Simulation summary

Calculations on P_S (next to 2 La and 4 Y) in La₃Y₅S₈ in R3̄m (1 in 16) with r²SCAN yield a lattice parameter a of 7.991 Å, a unit-cell edge length c of 19.84 Å, an average distance from the impurity site to the 6 nearest atoms of 2.799 Å and a ΔV_atom/V_atom of 0.621 %.

With r²SCAN, we obtain for V substituting for Ti in TiS in P-6m2 (1 in 18) a lattice parameter a of 3.262 Å, a unit-cell edge length c of 3.199 Å, an average distance from the impurity site to the 6 nearest atoms of 2.449 Å and a ΔV_atom/V_atom of -0.610 %.

With rev-vdW-DF2, we obtain for Ce₂GeBr₂ in P3̄m1 a lattice parameter a of 4.232 Å, a unit-cell edge length c of 9.923 Å, a crystal density of 5.532 g/cm3, a nearest-neighbor distance averaged over all atoms of 2.987 Å and a mean interatomic distance between bromine and its 3 nearest neighbouring atoms of 3.027 Å.

With r²SCAN, we obtain for Hf substituting for Zr (site 1 of 2) in Zr2WTi2C5 in R3m (1 in 8) a lattice parameter a of 3.170 Å, a unit-cell edge length c of 38.83 Å, an average distance from the impurity site to the 6 nearest atoms of 2.289 Å and a ΔV_atom/V_atom of -0.237 %.

Calculations on Si_As in BaCaAs₂ in P6̄m2 (1 in 16) with r²SCAN yield a lattice parameter a of 4.776 Å, a unit-cell edge length c of 6.426 Å, a ⟨d_NN⟩ at the dopant site of 2.400 Å and a ΔV_atom/V_atom of 0.356 %.

In experiments on Ba2HoNbO6 (Fm-3m), a = 8.439 Å (polycrystal, powder X-ray diffraction). With PBEsol, we obtain for double perovskite barium holmium niobate a lattice parameter a of 8.396 Å, a crystal density of 7.054 g/cm3, a nearest-neighbor distance averaged over all atoms of 2.207 Å and a shortest nearest-neighbor distance of 1.988 Å.

Calculations on Hf₃ZrS₈ in C2/m with r2SCAN+D3(BJ) yield a lattice parameter a of 24.30 Å, a b-axis lattice constant of 3.641 Å, a unit-cell edge length c of 6.303 Å and a conventional unit cell angle β of 105.0 deg.

With r²SCAN, we obtain for V₄MoAl in P4/mmm a lattice parameter a of 3.079 Å and a unit-cell edge length c of 8.816 Å.

Calculations on Pd_Au in Au₃Cu₂Zn₃ in P6̄2m (1 in 9) with r²SCAN (remark: doubtful: the k-mesh, or the interpolation on it, may be too coarse) yield a lattice parameter a of 7.090 Å and a unit-cell edge length c of 2.791 Å.

Calculations on Cl_S (site 2 of 3) in Pb₇S₃Se₄ in Cm (1 in 9) with r²SCAN yield a lattice parameter a of 7.515 Å, a b-axis lattice constant of 4.309 Å, a unit-cell edge length c of 24.76 Å, an average distance from the impurity site to the 6 nearest atoms of 3.171 Å and a ΔV_atom/V_atom of 0.879 %.

With r²SCAN, we obtain for Sb_S (site 4 of 5) in Sn₃PtS₇Se in Cm (1 in 14) a lattice parameter a of 12.79 Å, a b-axis lattice constant of 7.447 Å, a unit-cell edge length c of 7.385 Å, an average distance from the impurity site to the 3 nearest atoms of 2.833 Å and a ΔV_atom/V_atom of 1.632 %.

Calculations on Zr₂Ir₃PtSi₄ in P4̄m2 with r²SCAN yield a lattice parameter a of 3.970 Å and a unit-cell edge length c of 10.01 Å.

Calculations on Sn_Ti (site 1 of 4) in Ti₈CN₄ in P4̄m2 (1 in 16) with r²SCAN yield a lattice parameter a of 4.226 Å, a unit-cell edge length c of 8.667 Å, an average distance from the impurity site to the 4 nearest atoms of 2.242 Å and a ΔV_atom/V_atom of 1.880 %.

With r²SCAN, we obtain for C_Si (site 7 of 7) in Sn₃Ge₂Si₇ in P3m1 (1 in 21) a lattice parameter a of 4.036 Å, a unit-cell edge length c of 19.80 Å, an average distance from the impurity site to the 4 nearest atoms of 2.166 Å and a ΔV_atom/V_atom of -2.974 %.

Calculations on Ga₄N₃As in Cm with r²SCAN yield a lattice parameter a of 12.57 Å, a b-axis lattice constant of 3.377 Å, a unit-cell edge length c of 5.883 Å, a crystal density of 5.928 g/cm3, a nearest-neighbor distance averaged over all atoms of 2.023 Å and a conventional unit cell angle β of 117.4 deg.

Experiment gives LuWO4Cl (P-1) a = 5.929, c = 6.844 Å (single crystal, single-crystal X-ray diffraction, on the paper's own axes). Calculations on LuWO₄Cl in P1̄ with PBEsol yield a lattice parameter a of 6.029 Å, a b-axis lattice constant of 6.699 Å and a unit-cell edge length c of 6.731 Å.

Calculations on Ir_Co (10-fold site) in Co₂Ni₂GeSi₃ in Pm (1 in 8) with PBEsol yield a lattice parameter a of 5.242 Å, a b-axis lattice constant of 3.177 Å, a unit-cell edge length c of 5.812 Å, an average distance from the impurity site to the 10 nearest atoms of 2.539 Å and a ΔV_atom/V_atom of 1.556 %.

Calculations on Nb substituting for Ge in Bi2Ge3O9 in P63/m (1 in 6) with r2SCAN+D3(BJ) yield a lattice parameter a of 7.077 Å, a unit-cell edge length c of 9.955 Å, an average distance from the impurity site to the 4 nearest atoms of 1.866 Å and a ΔV_atom/V_atom of 3.986 %.

With r²SCAN, we obtain for Hg_In in Pd₃In in Pmmn (1 in 8) a lattice parameter a of 4.617 Å, a b-axis lattice constant of 5.816 Å, a unit-cell edge length c of 4.771 Å, an average distance from the impurity site to the 12 nearest atoms of 2.847 Å and a ΔV_atom/V_atom of 0.140 %.

Calculations on Ge substituting for In in HfAuIn in P-6m2 (1 in 12) with r²SCAN yield a lattice parameter a of 4.665 Å, a unit-cell edge length c of 3.146 Å, an average distance from the impurity site to the 3 nearest atoms of 2.632 Å and a ΔV_atom/V_atom of -0.885 %.

Calculations on C substituting for N in Y2InN in R-3m (1 in 7) with r²SCAN yield a lattice parameter a of 3.545 Å, a unit-cell edge length c of 23.54 Å, an average distance from the impurity site to the 6 nearest atoms of 2.462 Å and a ΔV_atom/V_atom of 0.991 %.

Calculations on Cr_Nb in hexagonal niobium disilicide (11.1% Cr) with r²SCAN yield a lattice parameter a of 4.766 Å, a unit-cell edge length c of 6.549 Å, an average distance from the impurity site to the 10 nearest atoms of 2.631 Å and a ΔV_atom/V_atom of -2.045 %.

With r2SCAN+D3(BJ), we obtain for HfSbTe₄ in C2/m a lattice parameter a of 15.12 Å, a b-axis lattice constant of 3.932 Å, a unit-cell edge length c of 7.373 Å, a crystal density of 7.002 g/cm3, a nearest-neighbor distance averaged over all atoms of 2.905 Å and a conventional unit cell angle β of 118.7 deg.

Calculations on Cu7In in Fm-3m with r²SCAN yield a lattice parameter a of 7.405 Å.

Calculations on MgCd₂HgS₄ in P3m1 with r²SCAN yield a lattice parameter a of 4.139 Å and a unit-cell edge length c of 13.44 Å.

With r²SCAN, we obtain for F substituting for O (site 2 of 3) in Ru2O5 in C2/c (1 in 20) a lattice parameter a of 12.20 Å, a b-axis lattice constant of 4.694 Å, a unit-cell edge length c of 5.265 Å, an average distance from the impurity site to the 2 nearest atoms of 2.009 Å and a ΔV_atom/V_atom of 0.420 %.

Calculations on Ba₈AgAs₅ in I4̄ with r²SCAN yield a lattice parameter a of 10.06 Å and a unit-cell edge length c of 9.981 Å.

Calculations on Hf₂Ni₂Ga in P4/mbm with r²SCAN yield a lattice parameter a of 6.906 Å, a unit-cell edge length c of 3.282 Å, a crystal density of 11.54 g/cm3, a nearest-neighbor distance averaged over all atoms of 2.561 Å and a shortest nearest-neighbor distance of 2.476 Å.

With PBEsol, we obtain for Y₃Fe₇Si₂ in C2/m a lattice parameter a of 8.795 Å, a b-axis lattice constant of 5.078 Å and a unit-cell edge length c of 8.284 Å.

With r²SCAN, we obtain for Au₁₄AgAl in P4/mmm a lattice parameter a of 5.812 Å and a unit-cell edge length c of 8.222 Å.

With PBEsol, we obtain for Cu₄Ga₃AlSe₈ in P1 a lattice parameter a of 5.566 Å, a b-axis lattice constant of 6.789 Å and a unit-cell edge length c of 10.39 Å.

Calculations on NaSO₂Br in P2₁/m with PBEsol yield a lattice parameter a of 5.505 Å, a b-axis lattice constant of 5.678 Å, a unit-cell edge length c of 6.844 Å, a crystal density of 2.659 g/cm3, a nearest-neighbor distance averaged over all atoms of 1.897 Å and a conventional unit cell angle β of 102.9 deg.